When Sc₂In₄O₉ [P3̄c1] is calculated with HSE06, the calculated direct band gap is 4.19 eV, the calculated fundamental gap including spin–orbit effects is 4.06 eV, the density ρ is 6.21 g cm⁻³ and the ΔE vs. competing phases is 43 meV atom⁻¹.
When Zn2SeS [I-42d] is calculated with HSE06, the calculated direct band gap is 2.84 eV and the calculated fundamental gap including spin–orbit effects is 2.76 eV.
We ran HSE06 on LaBiOSe₂ [P4/nmm] and found that its calculated direct band gap is 1.06 eV and its calculated fundamental gap including spin–orbit effects is 0.47 eV.
We ran HSE06 on MgCd2Te3 [Cc] and found that its calculated direct band gap is 2.15 eV.
When MgCdZn2O4 [I-42m] is calculated with HSE06, the calculated direct band gap is 2.48 eV.
When Cu3Mo2O10 [P21/c] is calculated with r2SCAN, the calculated direct band gap is 0.46 eV and the calculated fundamental gap including spin–orbit effects is 0.33 eV.
We ran HSE06 on MgIn₂SiN₄ [I4̄2m] and found that its calculated direct band gap is 2.61 eV and its calculated fundamental gap including spin–orbit effects is 2.46 eV.
When Ga₂GeSe [I4̄2d] is calculated with r2SCANh, the calculated direct band gap is 1.34 eV, the density ρ is 5.12 g cm⁻³ and the ΔE vs. competing phases is -9 meV atom⁻¹.
When CsGaS₂-mC16 is calculated with HSE06, the calculated direct band gap is 4.31 eV and the calculated fundamental gap including spin–orbit effects is 4.30 eV.
When SnGe₂O₆ [C2/c] is calculated with HSE06, the calculated direct band gap is 4.33 eV and the calculated fundamental gap including spin–orbit effects is 4.22 eV.
We ran HSE06 on Ag₂BeSiSe₄ [I4̄] and found that its calculated direct band gap is 2.48 eV.
When BaSiN₂ [Cmce] is calculated with HSE06, the calculated direct band gap is 4.28 eV and the calculated fundamental gap including spin–orbit effects is 4.12 eV. Experimentally, it has a band gap of 4.1 eV (powder, diffuse reflectance).